compound, symmetry, system, experimental value, theory, remark, result
tin monosulfide, -, "two-dimensional structure, -1.5% biaxial strain in its plane", -, DFT-LDA, without LO-TO splitting, maximum zone-center phonon frequency (no LO-TO splitting) 299 1/cm
silver, -, +2% uniaxial strain along [001], unstrained Ag (Fm-3m): volume 17.06 Å³/atom (diffraction), DFT (PBEsol), -, atomic volume 17 Å^3/atom
wurtzite SiGe, P63mc, -, -, GW (G₀W₀@PBE), -, calculated lowest direct band-gap energy E_dir 1.055 eV
ordered MoS1.5Se0.5, -, "two-dimensional structure, on the lattice of Sn2S3Se", -, DFT-LDA, doubtful, electronic density of states near the Fermi level (within about 0.2 eV) 0.479 states/eV per atom
ordered VS0.5Se1.5, -, "two-dimensional structure, on the lattice of W2SSe3", -, DFT (PBEsol), doubtful, E_vac − E_F 5.5 eV
monoclinic ordered Al0.25Ga0.75N, Cm, -, -, DFT-LDA, -, shortest Ga–X distance (X in the first shell) 1.921 Å; longest Ga–X distance (X = first-shell neighbor) 1.943 Å
WMoN2, P63/mmc, +2% uniaxial strain along [1-100], -, DFT-LDA, doubtful, strain energy 6.199 meV/atom
orthorhombic titanium monosilicide, Cmmm, +0.75% biaxial strain in the (001) plane, "unstrained TiSi (Pnma): band gap 0 eV (metallic, no gap)", DFT (PBE), -, calculated E_g 0.0 eV
trigonal ordered In0.5Al0.5N, P3m1, -1.5% biaxial strain in the (0001) plane, -, DFT-LDA, doubtful, ε_s 10
orthorhombic In2Ga2SeTe3, Fmm2, -1.5% biaxial strain in the (100) plane, -, r2SCAN meta-GGA, -, atomic volume 29 Å^3/atom
trigonal Pd2AlSi2, P-3m1, -, -, DFT (PBEsol), -, formation energy from the elements -0.4 eV per atom
hexagonal TaCr5N6, P-6m2, "+3% biaxial strain in the (0001) plane, other dimensions held", -, DFT (PBE), -, average nearest-neighbor distance ⟨d_NN⟩ 2.089 Å; shortest Ta–X distance (X in the first shell) 2.202 Å; longest Ta–X distance (X = first-shell neighbor) 2.202 Å
monoclinic Li5Fe2Ir2O10, C2, -, -, r2SCAN meta-GGA, -, net spin moment 0.0 Bohr magnetons per atom
monoclinic ordered MoSi0.5Ge1.5, Pm, at 15 GPa, -, r2SCAN meta-GGA, -, atomic volume 14 Å^3/atom
orthorhombic ordered Si0.5Ge0.5O2, Cmmm, -, -, HSE06 hybrid DFT, -, calculated lowest direct band-gap energy E_dir 4.701 eV
orthorhombic LiGaAsCl, I212121, -, -, DFT (PBE), doubtful, longest Ga–X distance (X = first-shell neighbor) 2.665 Å
CaC2-II, C2/c, -, "highest zone-centre phonon 1874 cm⁻¹ (powder, Raman)", r2SCAN meta-GGA, without LO-TO splitting, maximum zone-center phonon frequency (no LO-TO splitting) 1925 1/cm
Al3P2As, P3m1, +1.5% uniaxial strain along [0001], -, DFT (PBEsol), without LO-TO splitting, maximum zone-center phonon frequency (no LO-TO splitting) 426 1/cm
tetragonal scandium tantalate, P-4m2, on the lattice of VTaO4, -, MS2, doubtful, m_e* 0.66 m_e
B2PN, -, sheet, -, HSE06 hybrid DFT, -, calculated lowest direct band-gap energy E_dir 2.875 eV
HfNiSi, F-43m, +2.25% uniaxial strain along [001], -, RPBE, -, atomic volume 17 Å^3/atom
B2 ScRu, Pm-3m, at 8 GPa, -, TPSS, -, electronic density of states near the Fermi level (within about 0.2 eV) 0.810 states/eV per atom; mean magnitude of the group velocity on the Fermi surface 5.668 10⁵ m/s
orthorhombic ordered Mg0.5Zn0.5O, Pmn21, -0.5% biaxial strain in the (001) plane, -, PBE+D3(BJ), -, strain energy 0.185 meV/atom; average in-plane stress (tensile positive) -0.494 GPa
cubic palladium diselenide, -, "+4.5% biaxial strain in the (001) plane, other dimensions held", -, rVV10, -, electronic density of states near the Fermi level (within about 0.4 eV) 0.607 states/eV per atom; strain energy 38.26 meV/atom; average in-plane stress (tensile positive) 5.689 GPa